{"formula": "CrHf2", "sg": "C2/m", "xc": "DFT (PBEsol)", "density of states within about 0.2 eV of the Fermi energy [states/eV per atom]": 0.849, "G_H [GPa]": 60.60, "VRH-averaged elastic modulus E [GPa]": 158.6, "Poisson's ratio (Voigt–Reuss–Hill average)": 0.308, "speed of sound (longitudinal, polycrystalline) [km/s]": 4.149, "polycrystalline shear wave velocity [km/s]": 2.184}
{"formula": "ordered InGaTe1.5S1.5", "sg": "Cm", "xc": "evGW@r2SCAN", "calculated E_g (direct) [eV]": 1.316}
{"formula": "F5HHfK2", "sg": "Amm2", "xc": "DFT (PBEsol)", "calculated E_g (direct) [eV]": 5.130}
{"formula": "Hf4Nb4Mo", "sg": "I4/mmm", "xc": "DFT (PBEsol)", "calculated energy gap [eV]": 0.00}
{"formula": "C4H5N3O2", "sg": "P1", "case": "P = 6 GPa", "xc": "PET-OMat-S+D3(BJ) (machine-learned potential)", "remark": "doubtful: it relaxed to a cell whose proportions differ from the given one's by over 8%", "average volume per atom [A^3/atom]": 7.6, "observed": "C4H5N3O2 (P1) at ambient pressure: volume = 9.69 Å³/atom (105 K, diffraction)"}
{"formula": "Br3InK", "sg": "R3", "xc": "PET-MAD-S 1.6+D3(BJ) (machine-learned potential)", "elastic stiffness c44 [GPa]": 9.79, "Poisson's ratio (Voigt–Reuss–Hill average)": 0.328, "speed of sound (longitudinal, polycrystalline) [km/s]": 2.707, "polycrystalline shear wave velocity [km/s]": 1.369, "elastic-constant Debye temperature T_D [K]": 139.9}
{"formula": "SnSSe", "sg": "Cmc21", "xc": "MACE-MPA-0+D3(BJ) (machine-learned potential)", "energy relative to the Pmn21 ordering [meV/atom]": 8.588}
{"formula": "TaW7", "sg": "Immm", "xc": "rev-vdW-DF2", "average volume per atom [A^3/atom]": 16.1}
{"formula": "CHf3N2Nb", "sg": "Imm2", "xc": "PET-OMat-S (machine-learned potential)", "average volume per atom [A^3/atom]": 13.3}
{"formula": "Fe6Pd", "sg": "C2/m", "xc": "PBEsol+DMFT", "largest long-lived d-shell local moment in the paramagnetic state [μB]": 2.266, "instantaneous d-shell moment (maximum over sites) [μB]": 2.607}
{"formula": "O6Pb2TaZr", "sg": "Fm-3m", "xc": "SevenNet-l3i5 (machine-learned potential)", "incompressibility [GPa]": 154}
{"formula": "AlHfO6Ta", "sg": "P4_2nm", "case": "with the lattice vectors of AlGeTaO6", "xc": "evGW@r2SCAN", "calculated E_g (direct) [eV]": 5.323}
{"formula": "C4Cr2TaW", "sg": "C2/m", "xc": "r2SCAN meta-GGA", "remark": "doubtful", "formation energy from the elements [eV per atom]": -0.15}
{"formula": "Fe4NiPd3", "sg": "I4/mmm", "case": "+0.8% biaxial strain parallel to (001)", "xc": "DFT (PBEsol)", "average volume per atom [A^3/atom]": 12.7}
{"formula": "HfZrCo2Au2Zn2", "sg": "P-4m2", "xc": "SevenNet-l3i5 (machine-learned potential)", "frequency of the lowest Γ-point optical mode (negative values denote imaginary frequencies) [cm⁻¹]": -41.61}
{"formula": "Ag2Au9Cu", "sg": "C2/m", "xc": "DFT (PBEsol)", "c [Å]": 4.965, "density [g/cm³]": 17.18, "mean NN distance [Å]": 2.818, "angle β between the conventional lattice vectors a and c [°]": 90.26}
{"formula": "PbS6Zn5", "sg": "P3m1", "xc": "optB88-vdW", "calculated E_g (direct) [eV]": 1.060}
{"formula": "ordered Hf2.5Zr1.5PtCu", "sg": "Cm", "case": "P = 4.5 GPa", "xc": "PET-MAD-S 1.6 (machine-learned potential)", "average volume per atom [A^3/atom]": 18.5}
{"formula": "AlCaCuS3", "sg": "Cmcm", "xc": "MACE-MPA-0 (machine-learned potential)", "incompressibility [GPa]": 63}
{"formula": "NbNiRuSi3", "sg": "R3m", "xc": "r2SCAN meta-GGA", "density [g/cm³]": 6.184, "mean NN distance [Å]": 2.411, "a [Å]": 3.931, "c [Å]": 20.28, "average nearest-neighbor distance at the 10-coordinate Nb site [Å]": 2.684}
{"formula": "NpSi2 (neptunium disilicide)", "sg": "C2/c", "case": "under uniaxial strain of +2.4% in the [010] direction", "xc": "MACE-MPA-0 (machine-learned potential)", "average volume per atom [A^3/atom]": 18.6}
{"formula": "anatase-type tin dioxide", "xc": "SG4", "incompressibility [GPa]": 151, "observed": "SnO2 (rutile, P42/mnm): bulk modulus = 218 GPa (K' fixed at 7)"}
{"formula": "Hg5MgTe6", "sg": "P3m1", "xc": "PBEsol+D3(BJ)", "calculated E_g (direct) [eV]": 0.260}
{"formula": "C9H5N", "sg": "P-1", "case": "P = 0.5 GPa", "xc": "rVV10", "remark": "doubtful: the cell isn't fully relaxed", "average volume per atom [A^3/atom]": 10.4, "observed": "C9H5N (P-1) at ambient pressure: volume = 11.57 Å³/atom (173 K, diffraction)"}